DFT results

PET-OMat-S (machine-learned potential) predicts that HfTi3O8 [Immm] has a volume of 11 A^3/atom.
GGA-PBEsol predicts that Zn8Se7Te [R3m] (+1.5% strain along the [0001] axis, no transverse cell relaxation) (remark: doubtful: the gap is so narrow that the bands may be inverted) has a hole effective mass (harmonic mean over directions) of 0.252 m₀.
GGA-PBE gives CsMoH3 [Pm-3m] (remark: doubtful) a density of states N(E) averaged over approximately E_F ± 0.2 eV of 0.332 states/eV per atom and a spin polarization P close to the Fermi level of -25.26 %.
rev-vdW-DF2 predicts that CdSiAsBr [P3m1] has a ρ_calc of 4.436 g/cc, an average nearest-neighbor distance of 2.604 Å, a unit-cell edge length a of 4.329 Å, a c lattice constant of 13.62 Å and an average nearest-neighbor distance at the 3-coordinate Br site of 2.729 Å.
GGA-PBE gives ZrMo2O8 (zirconium molybdate) [C2/c] (+2% [100] uniaxial strain) a unit-cell edge length a of 11.73 Å, a lattice parameter b of 7.980 Å, a c lattice constant of 7.583 Å, a ρ_calc of 4.592 g/cc, an average nearest-neighbor distance of 1.842 Å and a min. Zr–1NN distance of 2.147 Å. In experiments on ZrMo2O8 (C2/c), a = 11.424, b = 7.93, c = 7.461 Å (single crystal, 293 K, single-crystal X-ray diffraction, on the paper's own axes). In experiments on unstrained ZrMo2O8 (monoclinic, C2/c), the density is 4.771 g/cm³ (powder, X-ray density, X-ray diffraction).
GGA-PBEsol predicts that PbSn4S5 [I4/mmm] (-1% [110] uniaxial strain) has an elastic strain energy of 1.222 meV/atom and a tension-positive uniaxial stress of -1.594 GPa.
PBE+D3(BJ) gives Ga3AlSb4 [Pm] a total energy with respect to the Cm configuration with 42% unlike-atom pairs of -0.036 meV/atom.
GLLB-SC predicts that TiHfO4 [Cmmm] (under biaxial strain of -1.6% in the (001) plane) (remark: doubtful) has a m_e* of 1.24 m₀.